Q: What does rVV10 give for I₈BrCl₃ (space group P1)?
A: The calculated density is 4.399 g/cm³, the mean distance to the closest neighbouring atom is 2.715 Å, the a-axis lattice constant is 5.179 Å, the unit-cell parameter b is 6.971 Å, the cell parameter along the c axis is 12.84 Å and the mean bond length at the Br site for 2-fold coordination is 2.767 Å.

Task: estimate the PBEsol result for CaBe2As2 (space group P-3m1).
Answer: calculated density 3.991 g/cm³, mean distance to the closest neighbouring atom 2.435 Å, a-axis lattice constant 3.851 Å, cell parameter along the c axis 6.736 Å and average of the 7 shortest interatomic distances from the Be site 2.519 Å
When it is measured, a = 3.876 Å (Guinier powder X-ray diffraction).